First-principles data

PET-OMAD-S (machine-learned potential) run on HfTi2 (P-6m2, No. 187) finished: average volume per atom = 18.1 Å3/atom
MACE-MPA-0 (machine-learned potential) run on Al2GaAs3 (Imm2, No. 44) finished: average volume per atom = 23.5 Å3/atom
SevenNet-0 (machine-learned potential) run on CrB-type strontium monosilicide finished: average volume per atom = 27.9 Å3/atom; vs lab value: volume = 27.64 Å³/atom (diffraction)
EAM (force field) run on L12 AuPd3 finished: average volume per atom = 15.3 Å3/atom
DFT-PBEsol run on CeFeSi (P4/nmm, No. 129) finished: average volume per atom = 17.6 Å3/atom
WC run on rock-salt SnSe (Fm-3m) finished: average volume per atom = 26.2 Å3/atom; vs lab value: volume = 27.27 Å³/atom (diffraction)
PET-OMat-S (machine-learned potential) run on CdZnSeS (R3m, No. 160) finished: average volume per atom = 24.9 Å3/atom
DFT-PBE run on GaAl2 (I4/mmm, No. 139) finished: average volume per atom = 17.2 Å3/atom
SevenNet-0+D3(BJ) (machine-learned potential) run on stibnite-type bismuth sulfide finished: average volume per atom = 23.8 Å3/atom; vs lab value: volume = 24.91 Å³/atom (diffraction)
DFT-r2SCAN run on Ba2HfPbO6 (P4/mmm, No. 123) finished: average volume per atom = 15.1 Å3/atom
EAM (force field) run on NiCu2 (Fm-3m) finished: average volume per atom = 14.1 Å3/atom
DFT-PBE run on KMnP (P4/nmm, No. 129) (remark: not the ground state) finished: average volume per atom = 25.5 Å3/atom; vs lab value: volume = 22.77 Å³/atom (diffraction)
DFT-PBEsol run on Ge4ZrNbTi2O16 (I222, No. 23) finished: average volume per atom = 11.6 Å3/atom
rigid-ion Morse (force field) run on TiSiO4 (Pmc21) finished: average volume per atom = 19.0 Å3/atom
MACE-MPA-0+D3(BJ) (machine-learned potential) run on In3GaTe2SeS (Cm, No. 8) finished: average volume per atom = 30.5 Å3/atom
PET-MAD-S 1.6 (machine-learned potential) run on C14 Be2V (P63/mmc) finished: average volume per atom = 9.7 Å3/atom
MACE-MPA-0 (machine-learned potential) run on Hf3SiO8 (R-3, No. 148) (remark: doubtful) finished: average volume per atom = 10.4 Å3/atom
DFT-PBEsol run on Ti2HfCN2 (Immm) finished: average volume per atom = 10.3 Å3/atom
PBE+D3 run on 2H-aluminum phosphide finished: average volume per atom = 20.6 Å3/atom
DFT-PBEsol run on cubic lanthanum trihydride finished: average volume per atom = 10.4 Å3/atom
DFT-PBE run on LuYIr6B2C2 (P-6m2, No. 187) finished: average volume per atom = 13.3 Å3/atom
DFT-PBEsol run on RuCuAl4 (R-3m, No. 166) finished: average volume per atom = 16.3 Å3/atom
PET-OMat-S (machine-learned potential) run on tantalum (Im-3m, No. 229) finished: average volume per atom = 18.2 Å3/atom; vs lab value: volume = 18.06 Å³/atom (diffraction)
DFT-PBE run on TaNbC2 (C2/m) finished: average volume per atom = 11.2 Å3/atom